Calculated properties

1. Cs2Ge2Br3I3 in Cm, -2.4% biaxial strain in the (001) plane: GGA-PBEsol (remark: doubtful: the gap is so narrow that the bands may be inverted) hole mass (harmonic mean over directions) 0.081 m_e
2. SnInAg in No. 216: PET-OMAD-S (machine-learned potential) lowest optical phonon at the zone centre (negative if imaginary) 69.89 cm⁻¹
3. Cu3O2Se in No. 187, at 5 GPa: GGA-PBEsol volume 12.8 Å³ per atom
4. Al4PAs3 in No. 8, on the lattice of Ga4PAs3: HSE calculated band gap 2.40 eV
5. Ti3C2Si MAX phase, -0.8% biaxial strain in the (0001) plane: GGA-PBE volume 12.0 Å³ per atom; vs measured: unstrained Ti3C2Si (P63/mmc): volume = 12.06 Å³/atom (diffraction)
6. Ti in P6/mmm: GGA-PBEsol calculated band gap 0.00 eV; vs measured: Ti (P63/mmc): band gap = 0 eV (a metal, no gap)
7. MoTiSi4 in No. 22, +3% uniaxial strain along [001]: GGA-PBE density of states within about 0.2 eV of the Fermi level 0.377 states/eV per atom, energy relative to the unstrained cell 11.18 meV/atom, uniaxial stress, positive in tension 8.297 GPa
8. SnSiO4 in No. 119: GGA-PBEsol volume 11.2 Å³ per atom